Computed values

ordered W0.5Mo0.5Ru3 [P-6m2], under biaxial strain of +3% in the (0001) plane | PET-OMat-S (machine-learned potential) | atomic volume: 14.9 Å3/atom
hexagonal Gd2O3 | PBEsol | atomic volume: 13.9 Å3/atom [observed: Gd2O3 (Ia-3): volume 15.70 Å³/atom (diffraction)]
lanthanum cobalt germanide La3Co4Ge4 [Immm] | PBE | atomic volume: 19.1 Å3/atom
L12 Cu3Au, under biaxial strain of -1.6% in the (001) plane | BLYP | atomic volume: 14.2 Å3/atom [observed: unstrained Cu3Au (Pm-3m): volume 13.08 Å³/atom (diffraction)]
Zr2MoSiO8 [P-42m], P = 7.5 GPa | PBE | atomic volume: 10.3 Å3/atom
ZrTiInN [P-6m2] | PBE | atomic volume: 16.1 Å3/atom
Ir-Pt compound Ir6Pt [R-3m], under uniaxial strain of +1% in the [0001] direction | PBE | atomic volume: 14.7 Å3/atom
HfZrMo2N4 [Pmm2] | r2SCAN | atomic volume: 10.9 Å3/atom
Ga3InAl2N3P3 [P31m] | r2SCAN | atomic volume: 15.9 Å3/atom
ordered Al0.125In0.125Ga0.75Sb [F-43m] | PBE | atomic volume: 30.8 Å3/atom
Co-Mn compound Co2Mn [I4/mcm] | PBEsol | atomic volume: 10.8 Å3/atom
ordered SnS1.75Se0.25 [Cm], under biaxial strain of -3% in the (100) plane | PBE+D3(BJ) | atomic volume: 22.1 Å3/atom